With PBEsol, we obtain for an Ag₂BaGeS₄(001) slab (space group I222) (4.0 Å thick) a calculated E_gap of 2.01 eV. Measurements on bulk Ag2BaGeS4 (I-42m) find a band gap of 2.02 eV (powder, UV-Vis-NIR diffuse reflectance).
Calculations on cubic CaSiO3 perovskite (space group Pm-3m) with DD-PBE0 yield a calculated maximum bandgap in the neighbourhood of the Fermi energy of 6.905 eV and a calculated electronic gap between occupied and empty levels of 6.905 eV.
Calculations on a Hf_Zr center in antiferroelectric O₃PbZr (1 out of 8) with r²SCAN (remark: doubtful: two programs disagree under PBEsol) yield a substitutional energy of -0.23 eV.
With r2SCAN+D3(BJ), we obtain for an AsCaK(100) slab (space group P4/nmm) (5.1 Å thick) a calculated E_gap of 0.97 eV.
Calculations on a Ca₃Ga₂Ge₂(010) slab (space group Immm) (11.1 Å thick) with BEEF-vdW yield a mean density of states in a window of roughly ±0.2 eV centred on EF of 0.428 states/eV per atom.
With r²SCAN, we obtain for a La_Ba center (site 3 of 3) in Ba₃O₉Y₄ (space group R3) (11.1% La-doped) a net spin magnetic moment per cell of 1 μ_B and a highest spin magnetic moment among all atomic sites of 0.071 μ_B.
With vdW-DF-cx, we obtain for a neutral V_Sn center (site 2 of 2) in a sheet of ordered Sn₀.₅Ge₀.₅Se (vs. pure elements, 32 atoms/cell) (remark: doubtful: it includes the strain energy of another functional's geometry) a formation enthalpy of 1.59 eV.
With r²SCAN, we obtain for a SbSc₂Se(11-20) slab (space group P-6m2) (3.9 Å thick) a surface formation energy of 0.62 J m-2.
With LDA, we obtain for a FKSe₂Zr(010) slab (space group P2₁/m) (7.7 Å thick) a CBM depth below vacuum of 3.61 eV.
With HSE06, we obtain for NiO₆PbSr₃ (space group R-3c) a calculated maximum bandgap in the neighbourhood of the Fermi energy of 2.166 eV, a calculated electronic gap between occupied and empty levels of 2.166 eV and a highest spin magnetic moment among all atomic sites of 1.703 μ_B.
Calculations on a Cl_F center (site 4 of 6) in Bi₂F₁₂Mg (space group P-1) (1 out of 24) with r2SCAN+D3(BJ)-ATM yield a substitutional energy of 2.37 eV.
Calculations on a Zn_Co center (next to 4 Co and 8 Ni) in Co₃Ni₈ (space group C2/m) (16.7% Zn-doped) with GAM yield a mean density of states in a window of roughly ±0.4 eV centred on EF of 1.275 states/eV per atom, a spin polarization around the Fermi energy of -76.89 %, a net spin magnetic moment per cell of 19.33 μ_B and a highest spin magnetic moment among all atomic sites of 1.897 μ_B.
Calculations on CrPd5Ru3 (space group Imm2) with MACE-MPA-0 (machine-learned potential) yield a formation energy per atom of 0.15 eV/atom.
Calculations on Cd₆HgS₆Te₂Zn (space group P1) with SevenNet-l3i5 (machine-learned potential) yield an isotropic shear modulus μ (Hill approximation) of 13.93 GPa, an E_Hill of 38.11 GPa, an ω_max(Γ) of the simulation cell of 263.9 1/cm, an E_mix (ref. Cd₃ZnS₃Te and Cd₃HgS₃Te, both Cm) of -0.708 meV per atom, a Poisson's ratio νH in the Hill approximation of 0.368 and a longitudinal acoustic velocity (polycrystalline average) of 3.590 km s⁻¹.
With PBEsol, we obtain for an Au₂InSn(100) slab (space group Pmmn) (8.5 Å thick) a surface formation energy of 0.84 J m-2.
With TASK, we obtain for a neutral V_Al center (site 1 of 2) in Al₄O₁₀TiZr (space group Amm2) (calculated in a cell of 48 atoms) a calculated electronic gap between occupied and empty levels of 1.175 eV.
With r²SCAN, we obtain for Cs₃O₂S₂V (space group Imm2) (remark: doubtful: it relaxed to a cell whose proportions differ from the given one's by over 8%) an effective mass of electrons of 2.42 m₀.
Calculations on an In_Rh center in FPRhSr (space group P4/nmm) (1 out of 8) with vdW-DF3-opt1 (remark: doubtful: it includes the strain energy of another functional's geometry) yield a substitutional energy of 2.59 eV.
Calculations on a Ga₂PoSe₄(101) slab (space group I4/m) (9.7 Å thick) with LDA yield a CBM depth below vacuum of 4.25 eV.
With LDA, we obtain for a Br₆IrK₂(001) slab (space group C2/m) (11.9 Å thick) a workfunction of 5.74 eV.
With r²SCAN, we obtain for an At₄Ba₄Pb(110) slab (space group C2/m) (9.6 Å thick) a surface formation energy of 0.38 J m-2.
Calculations on Ge₃Mn₂PdSc₃ (space group Amm2) with vdW-DF2 (remark: not the ground state) yield a net magnetic moment μ of 0.40 μB per atom.
With LDA, we obtain for Ba₂Li₂S₅Th (space group C2/m) a calculated E_gap of 1.74 eV.
With r²SCAN, we obtain for an Ag₃Mg₂O₆Pt(010) slab (space group C2/m) (13.8 Å thick) a surface formation energy of 1.00 J m-2.
Calculations on an AuBaPd₂(11-20) slab (space group R-3m) (9.2 Å thick) with r²SCAN yield a surface formation energy of 0.93 J m-2.
Calculations on Pb₂SnSrTe₄ (space group P4/mmm) with HSE06 yield a calculated maximum bandgap in the neighbourhood of the Fermi energy of 1.094 eV and a calculated electronic gap between occupied and empty levels of 1.094 eV.
With HSE06, we obtain for a neutral Ag-on-Ni antisite in Ni3AgIn2 (space group P-6m2) (36-atom cell, from the pure elements) (remark: doubtful: it includes the strain energy of another functional's geometry) a formation enthalpy of 0.43 eV.
Calculations on a freestanding sheet of IrPS₃Se (space group C2/m) (number of layers: 1) with LDA yield a CBM depth below vacuum of 4.44 eV.
With r2SCAN+D4, we obtain for a neutral Sb vacancy (6-fold site) in BiSbSTe2 (space group P1) (30-atom cell) (remark: doubtful: the moment doesn't fit the electron count, so bands are partly filled on this k-mesh) a net spin magnetic moment per cell of 1.658 μ_B and a highest spin magnetic moment among all atomic sites of 0.230 μ_B.
With HSE06, we obtain for a neutral Hg-on-Se antisite (next to 1 Mg and 3 Zn) in MgHgZnSe3 (space group P3m1) (24-atom cell) a calculated maximum bandgap in the neighbourhood of the Fermi energy of 0.821 eV and a calculated electronic gap between occupied and empty levels of 0.113 eV.
Calculations on a Cd_Pd center in Au₄CaPd₂ (space group I4/mmm) (1 out of 8) with r2SCAN+SOC (remark: doubtful: it includes the strain energy of another functional's geometry) yield a substitutional energy of -0.44 eV.
With r2SCAN+SOC, we obtain for a MoNbV₂(110) slab (space group P4/mmm) (4.3 Å thick) a mean density of states in a window of roughly ±0.2 eV centred on EF of 1.523 states/eV per atom.